{"compound": "SnAsN3", "space_group": "P21", "method": "HSE06", "formation energy [eV atom⁻¹]": 0.54}
{"compound": "Mg2VN3", "space_group": "Cmc21", "method": "r²SCAN, for one domain at 0 K", "magnitude of the longitudinal piezoelectric coefficient d33 along c [pC/N]": 33.2}
{"compound": "Nb3Se2", "space_group": "I4/mmm", "method": "rev-vdW-DF2", "formation energy [eV atom⁻¹]": -0.62}
{"compound": "BaHfN2", "space_group": "P4/nmm", "method": "AMSET without the carriers' screening of phonons (r²SCAN's bands fitted to HSE06's, with spin-orbit coupling)", "μe (AMSET, 600 K) [cm² V⁻¹ s⁻¹]": 21, "maximum n-type power factor at 600 K (AMSET) [μW/(cm K²)]": 5.4, "S (AMSET, ne = 10¹⁹ cm⁻³, T = 600 K) [μV/K]": -313, "peak dimensionless figure of merit for electron carriers at 600 K with an assumed phonon thermal conductivity κph": 0.26, "electron drift mobility along the second-best axis at T = 600 K from AMSET [cm² V⁻¹ s⁻¹]": 31, "polar optical phonon scattering rate of electrons in the pure crystal at 600 K [per ps]": 235.7}
{"compound": "Ag3GeTe4", "space_group": "Pm-3m", "method": "r²SCAN+rVV10, with independent particles", "k (film, λ = 248 nm)": 2.18, "optical constant n of the film at a wavelength of 248 nm": 1.33}
{"compound": "Mo2SBr2", "space_group": "Cmcm", "method": "r²SCAN+rVV10", "volume [Å³/atom]": 23.0}
{"compound": "Fe2O3", "space_group": "Ia-3", "method": "r²SCAN+U", "largest local moment [μ_B]": 3.97, "saturation magnetic polarisation Js [T]": 0.00, "lowest energy among non-FM spin configurations, referenced to FM [meV per magnetic atom]": -126, "lab value": "ordered moment = 4.02 μB (for Fe, 10 K, neutron powder diffraction); Fe2O3 (maghemite): saturation magnetisation = 0.478 T (300 K)"}
{"compound": "Mg3CdSe4", "space_group": "Pmn21", "method": "r²SCAN+rVV10", "magnetic moment [μB per atom]": 0.00}
{"compound": "BaNb7O9", "space_group": "P4/mmm", "method": "GGA-PBEsol", "smallest principal value of the phonon-limited resistivity tensor at room temperature [uOhm cm]": 25.91, "resistivity anisotropy ρ_max/ρ_min": 3.29, "phonon-limited electrical resistivity at 77 K from the Ziman formula [uOhm cm]": 2.81, "temperature coefficient of the phonon-limited resistivity at room temperature [% per K]": 0.422, "Drude scattering time τ at room temperature [fs]": 13.9, "ħω_p (PBEsol) [eV]": 3.23}
{"compound": "RbCr3O8", "space_group": "C2/m", "method": "HSE06, on the structure from r²SCAN+U", "ion-clamped dielectric constant": 3.54}
{"compound": "Ca3Cu4Sn4", "space_group": "Immm", "method": "G₀W₀@r²SCAN", "G0W0 quasiparticle lifetime of electrons 2 eV above the Fermi level [fs]": 9.8, "electron inelastic mean free path λ at 2 eV in the G0W0 approximation [nm]": 4.8, "electron inelastic mean free path λ at 5 eV in the G0W0 approximation [nm]": 0.8, "hot-hole lifetime at 2 eV (G0W0) [fs]": 5.9, "G0W0 hole inelastic mean free path at 2 eV [nm]": 1.6}
{"compound": "6H-Ba3Fe2WO9", "method": "r²SCAN+U", "K0 [GPa]": 136}
{"compound": "YCrO3", "space_group": "Pnma", "system": "temperature: 300, grain: 20, mass of: Y, mass: 20.0", "method": "Boltzmann equation in r²SCAN, with Y's mass set to 20", "remark": "without scattering by spins", "b-axis lattice thermal conductivity at room temperature (BTE, r2SCAN) with the atomic mass of one element changed [W/m-K]": 13.36, "c-axis lattice thermal conductivity at room temperature from the Boltzmann transport equation in r2SCAN with the atomic mass of one element altered [W/m-K]": 13.82, "orientationally averaged lattice thermal conductivity κ_lat with boundary scattering in 20 nm grains and the mass of one element changed (r²SCAN-BTE, T = 300 K) [W/m-K]": 6.26}
{"compound": "1T-TaTe2", "space_group": "P-3m1", "method": "vdW-DF3-opt2", "D_calc [g cm⁻³]": 9.08, "energy relative to competing phases [meV/atom]": 50, "N(EF) [per eV per atom]": 0.64, "lab value": "TaTe2 (monoclinic, C2/m): density = 9.4 g/cm³ (298 K)"}
{"compound": "SmZnSn", "space_group": "P63/mmc", "method": "r²SCAN", "hyperbolic window width ΔE [eV]": 0.04, "C*ab": 5, "L*": 76, "red–green coordinate a*": 5, "b*": 0.0, "lowest of the three principal plasma energies [eV]": 1.52}
{"compound": "Ca2V2O7", "space_group": "C2/m", "method": "r²SCAN", "modulus of rigidity [GPa]": 32, "E [GPa]": 84}
{"compound": "YScO3", "space_group": "P63cm", "method": "MPB, on r²SCAN with the gap of HSE06", "minimum wavelength for anomalous GVD in a waveguide [nm]": 589}
{"compound": "FeSbS", "space_group": "P21/c", "method": "HSE06", "calculated smallest direct gap [eV]": 1.66}
{"compound": "ZnCo2O4", "space_group": "Fd-3m", "system": "(100) surface, no spin", "method": "r²SCAN+U", "remark": "may be polar", "surface energy γ [J/m²]": 2.37}
{"compound": "Li3ScBi2", "space_group": "P-3m1", "method": "r²SCAN", "D_calc [g cm⁻³]": 6.33, "energy relative to competing phases [meV/atom]": 13, "N(EF) [per eV per atom]": 0.08}
{"compound": "SmAgO2", "space_group": "R-3m", "method": "TASK", "remark": "4f levels left out", "calculated TASK band gap indirectness (E_dir − Eg) [eV]": 0.71}
{"compound": "filled skutterudite NaFe4Sb12", "system": "wavelength: 633, thickness: 10", "method": "r²SCAN", "b*": 2, "C*ab": 2, "total solar absorptance of a smooth, flat surface [%]": 45, "visible light transmission (VLT) at 10 nm film thickness [%]": 13, "hyperbolic window width ΔE [eV]": 0.00, "reflectance contrast between polarisations at 633 nm [points]": 0}
{"compound": "Al2CS", "space_group": "P-3m1", "method": "BSE on r²SCAN", "linear dichroism at the C 1s absorption edge [Mb]": 1.20, "redshift of the first carbon K-edge peak from the conduction band onset by the Bethe-Salpeter equation [eV]": -1.3}
{"compound": "KBe4P3", "space_group": "P4/mmm", "method": "HSE06", "formation energy [eV atom⁻¹]": -0.46}